Computed values

## AlGaNi in F-43m, No. 216, in the CuGaAl lattice
LDA results
calculated band gap Eg: 0.0 eV

## C2CuN3 in Cmcm, No. 63
r2SCAN+D3(BJ) results
remark: without LO-TO splitting
top zone-centre optical mode: 2439 cm^-1
measured: highest zone-centre phonon = 2294 cm⁻¹ (powder, Raman and infrared spectroscopy)

## TaNi6Al in P4/mmm
PBEsol results
elastic tensor component C33: 322.5 GPa
elastic tensor component C44: 150.8 GPa
Voigt-Reuss-Hill Poisson ratio ν_VRH: 0.277
longitudinal wave speed cL in a polycrystal: 6.098 km s⁻¹
polycrystalline transverse sound velocity: 3.387 km s⁻¹
elastic Debye temperature θD: 499.3 K

## BiCdCl6Tl in P312, No. 149
PBEsol results
static k value: 12

## B2GeO6Pb in R-3, No. 148
r2SCAN+rVV10 results
enthalpy of formation: -2.2 eV atom⁻¹

## Ni6SnV in P4/mmm, No. 123
r2SCAN results
lowest zone-centre optic mode frequency (negative when imaginary): 122.1 cm^-1

## TiAu2Zn in P4/mmm
OFR2 results
N(E) within ~0.2 eV of EF: 0.800 states/eV per atom
mean Fermi velocity ⟨vF⟩: 4.714 10⁵ m/s

## Co6MoTa in P-6m2, No. 187
PBEsol+SOC results
N(E) within ~0.2 eV of EF: 1.033 states/eV per atom